Si2N2O (space group Cmc21), Nb substituting for Si, 1 in 16 | r2SCAN+rVV10 (remark: doubtful: differences from other cells or methods may come from unequal k-meshes, smearings or other settings) | largest spin moment on one atom 0.478 μB
MgMnO8Se2 (space group I-4m2) | DFT (PBEsol) | largest spin moment on one atom 4.452 μB
CoCsF3 (space group P63/mmc), (11-20) surface plane, 12.5 Å thick film | r2SCAN+rVV10 | largest spin moment on one atom 2.672 μB
nickel(II) tungstate (NiWO4) (space group P2/c) | revTPSS (remark: not the ground state) | largest spin moment on one atom 1.593 μB; vs observed: ordered moment = 2.25 μB (for Ni, by neutron diffraction, on a single crystal)
BPSe4 (space group P222), As_{Se} defect (site 1 of 2), site fraction 1/32 | r2SCAN+D3(BJ) | largest spin moment on one atom 0.157 μB
La4O12Ti3 (space group R-3), Mo_{Ti} defect (site 2 of 2), site fraction 1/6 | r2SCAN+rVV10 (remark: doubtful: differences from other cells or methods may come from unequal k-meshes, smearings or other settings) | largest spin moment on one atom 1.033 μB
CrRh5V2 (space group Amm2) | DFT (PBEsol) (remark: not the ground state; doubtful: two programs disagree under PBEsol) | largest spin moment on one atom 1.694 μB
Cr2F12NbTa (space group I4/mmm) | DFT-LDA | largest spin moment on one atom 3.125 μB
F10Rb4TiV (space group C2/m) | DFT (PBEsol) | largest spin moment on one atom 1.712 μB | energy of mixing from Rb2TiF5 and Rb2VF5 in the Immm structure -10.83 meV/atom
HgZr (space group P4/mmm), Ti_{Zr} defect, site fraction 1/16 | DFT (PBEsol) | largest spin moment on one atom 0.781 μB
Ca2CoCuN2 (space group Pmmm) | TM | largest spin moment on one atom 1.296 μB
tantala (Ta2O5) (space group Cmmm), Ru_{Ta} defect, site fraction 1/8 | DFT (r2SCAN) (remark: doubtful: differences from other cells or methods may come from unequal k-meshes, smearings or other settings) | largest spin moment on one atom 1.633 μB